Compound; Space group; Case; Method; Remark; Result; expt.
Zr₂FeNiSb₂; I4̄2d, no. 122; temperature: 300 K; DFT (r2SCAN); -; "phononic part of the thermal conductivity 17 W/(m K); lattice thermal conductivity κ_l in the absence of isotopic disorder 18 W/(m K); κ_L at 100 nm grain size 11 W/(m K); lattice contribution to the thermal diffusivity 8.2 mm²/s; C_V/V 2.05 MJ/(m³ K); heat-capacity-weighted anharmonic linewidth (% of frequency) 0.52"; -
LaCuTeS; P21/c; at 300 K; DFT (r2SCAN); -; "κ_L along a in a single 100 nm grain 1.1 W/(m K); intragrain lattice thermal conductivity along b for a grain size of 100 nm 1.6 W/(m K); lattice thermal conductivity along the c axis within a single 100 nm grain 1.2 W/(m K)"; -
C9H9Br2CuN2; C2/m; -; r²SCAN + spin-orbit coupling; "The undoped crystal's own electrons and holes change the coefficient by 10 μV/K or more up to 10¹⁹ per cm³ at 300 K, up to 10²¹ at 600 K and up to 10²¹ at 900 K, and the second set's often at heavier doping and lower temperature too. Those values, of which some even have their sign reversed, hang on the gap, and on giving electrons and holes the same relaxation time. r2SCAN usually makes a gap too narrow. HSE06 gives these bands a gap of 1.19 eV; The holes are so heavy that they may hop rather than move in bands, which the calculation assumes"; "smallest principal value of intrinsic σ/τ at 300 K 0.0040 ×10¹⁸ per Ω m s; smallest principal value of intrinsic σ/τ at 600 K 0.10 ×10¹⁸ per Ω m s; smallest principal value of intrinsic σ/τ at 900 K 0.24 ×10¹⁸ per Ω m s"; -
In₂O₃; Pnma, no. 62; -; DFT (r2SCAN); "has imaginary modes; without LO-TO splitting"; top zone-centre optical mode 620 1/cm; In2O3 (cubic bixbyite, Ia-3): highest zone-centre phonon = 628 cm⁻¹ (powder, 300 K, Raman scattering)